DFT results

Calculations on Ga4PAs3 [Cm] with SevenNet-0 (machine-learned potential) yield a volume of 22.9 Å³/atom. Calculations on Ge3Si3N8 [#146] with mBJ (remark: doubtful) yield a hole mass (harmonic mean over directions) of 1.753 m_e. With DFT (PBE), we obtain for Sc3InAl2N6 [#8] (+1.5% biaxial strain in the (001) plane, other dimensions held) (remark: doubtful) a hole mass (harmonic mean over directions) of 0.625 m_e. Calculations on YScGa4Al2N8 [I-4m2] with PET-OMAD-S (machine-learned potential) yield a volume of 12.2 Å³/atom. Calculations on InGaAl2O6 [#146] (-1.5% uniaxial strain along [11-20]) with DFT (PBEsol) (remark: doubtful) yield a hole mass (harmonic mean over directions) of 1.610 m_e. Calculations on GaScAl2O6 [#146] (+1.6% biaxial strain in the (11-20) plane) with DFT (PBEsol) yield a mean electron effective mass of 0.41 m_e. With r2SCAN meta-GGA, we obtain for SrAl2TiO6 [#155] a volume of 10.1 Å³/atom. With GW (G0W0@PBE), we obtain for cubic LaAlO3 [#221] (+3% uniaxial strain along [110], other dimensions held) a computed band gap of 4.45 eV. Experimentally, unstrained LaAlO3 (R-3c) has a band gap of 5.6 eV (single crystal, optical measurement). With EAM (force field), we obtain for TiMoAl4 [#38] (remark: doubtful: it relaxed to a cell whose proportions differ from the given one's by over 8%) a bulk modulus of 51 GPa. With DFT (PBE), we obtain for In2GaAlO6 [#146] (remark: without LO-TO splitting) a highest zone-center phonon frequency of 629 cm-1. With DFT (PBE), we obtain for zinc-blende GaP (+2.4% biaxial strain in the (001) plane, other dimensions held) (remark: without LO-TO splitting) a highest zone-center phonon frequency of 324 cm-1. Experimentally, unstrained GaP (F-43m) has a highest zone-centre phonon of 366 cm⁻¹ (300 K, infrared reflectivity). With GLLB-SC, we obtain for kesterite MgCu2SnS4 a mean electron effective mass of 0.19 m_e. Calculations on high quartz (SiO2) (+2% biaxial strain in the (10-10) plane, other dimensions held) with MACE-MPA-0 (machine-learned potential) yield an energy relative to the unstrained cell of 10.93 meV/atom and a mean in-plane stress, positive in tension of 6.055 GPa. Calculations on W2Mo2S3Te5 [Pm] (+1.5% uniaxial strain along [100]) with optB88-vdW yield a volume of 24.5 Å³/atom. With CHGNet 0.3.0 (machine-learned potential), we obtain for HfTi3O8 [#115] a volume of 12.3 Å³/atom. Calculations on Ga6Al2TeSe7 [#156] with r2SCAN meta-GGA yield a computed band gap of 0.86 eV. Calculations on Ba2ZrPbO6 [#123] with DFT (PBE) (remark: doubtful: the gap is so narrow that the bands may be inverted) yield a mean electron effective mass of 0.18 m_e. With DFT (PBE), we obtain for Re3Mn3In2C2 [P4mm] (remark: not the ground state) a density of states within about 0.2 eV of the Fermi level of 0.938 states/eV per atom, a spin polarisation near the Fermi level of -5.15 % and a largest spin moment on one atom of 2.401 μB. With DFT (PBE), we obtain for WMn [#65] (+3.38% shear strain between [100] and [001]) a density of states at the Fermi level of 0.841 states/eV per atom, a mean Fermi velocity of 4.474 10⁵ m/s, a spin polarisation near the Fermi level of 37.45 %, a largest spin moment on one atom of 1.563 μB, an energy relative to the unstrained cell of 6.105 meV/atom and a shear stress of 4.125 GPa. Calculations on Li4Mn2O5 [#70] with PBE+U yield a net magnetic moment of 0.00 μB/atom. With DFT (PBE), we obtain for CaZrO3 [#140] a formation energy of -3.26 eV/atom. Measurements on CaZrO3 (Pnma) find a formation enthalpy of -1765.2 kJ/mol, or -3.6591 eV/atom (298 K). Calculations on yavapaiite-type BaMoP2O8 (+1% uniaxial strain along [001]) with DFT (PBEsol) yield a net magnetic moment of 0.17 μB/atom. Calculations on Au2Cu [#164] (+0.75% biaxial strain in the (0001) plane) with EAM (force field) yield a volume of 15.0 Å³/atom. With DFT-LDA, we obtain for a 2D slab of Sb2Se2Te a lowest optical phonon at the zone centre (negative if imaginary) of 56.10 cm⁻¹. With r2SCAN meta-GGA, we obtain for Hf2TiVO8 [#8] a formation energy of -3.30 eV/atom. With AM05, we obtain for Li6CoMnN4 [#23] (remark: doubtful) a computed band gap of 0.00 eV. With SevenNet-0 (machine-learned potential), we obtain for In2Os2O7 [#227] a longitudinal speed of sound in a polycrystal of 5.417 km/s, a transverse speed of sound in a polycrystal of 2.721 km/s and an elastic Debye temperature of 397.8 K. Calculations on a 2D slab of Bi4TeSe5 with DFT (PBEsol) yield a mean distance to the nearest neighbour of 2.899 Å, a height between the outermost atoms of 7.179 Å, a lattice constant a of 4.148 Å, a lattice constant b of 7.181 Å and a mean distance from the Te site to its 3 nearest neighbours of 3.020 Å. Calculations on elpasolite Rb2NaFeF6 with BLYP yield a lowest optical phonon at the zone centre (negative if imaginary) of 49.33 cm⁻¹. Calculations on CuNiSn [#139] with PET-OMat-S (machine-learned potential) (remark: without LO-TO splitting) yield a highest zone-center phonon frequency of 226 cm-1. Calculations on Ga2BP3 [#44] with r²SCAN+D4 yield a volume of 16.9 Å³/atom. Calculations on K2HgTiTe4 [#121] with MACE-MPA-0+D3(BJ) (machine-learned potential) yield a lowest optical phonon at the zone centre (negative if imaginary) of 24.03 cm⁻¹.